DFT results

Q: What does GW (G0W0@HSE06) give for orthorhombic Ga₄AlP₂As₃ (space group Imm2)?
A: The calculated lowest direct bandgap is 2.212 eV.

Task: estimate the DFT (r2SCAN) result for rhombohedral Al₇As₃Sb₄ (space group R3m).
Answer: electron effective mass 0.18 m0

Q: What does DFT (r2SCAN) give for cubic inverse perovskite Ca₃GeO?
A: The VRH shear modulus G is 55.56 GPa, the Young's modulus E in the Hill approximation is 129.5 GPa, the c11 is 140.4 GPa, the c12 is 26.67 GPa and the c44 is 54.69 GPa.

Q: What does PET-OMat-S (machine-learned potential) give for orthorhombic GdCoGe₃ (space group Cmmm)?
A: The heat of formation is -0.5 eV/atom.

Task: estimate the DFT-PBEsol result for orthorhombic Ca₄Au₄AlCd (space group Pmmm).
Answer: heat of formation -0.7 eV/atom

Task: estimate the evGW@r2SCAN result for B-Ta2O5 (space group C2/c) (-1.5% uniaxial strain along [100]).
Answer: calculated lowest direct bandgap 5.606 eV
When unstrained Ta2O5 (Amm2) is measured, the band gap is 4.0 eV (powder, diffuse reflectance).

Q: What does HISS give for monoclinic SrSi₄O₉ (space group C2) (remark: doubtful)?
A: The directionally averaged hole effective mass (harmonic mean) is 2.057 m0.

Q: What does hybrid DFT (HSE06) give for monoclinic Lu₃SbO₃ (space group C2/m)?
A: The calculated band-gap energy is 0.7 eV.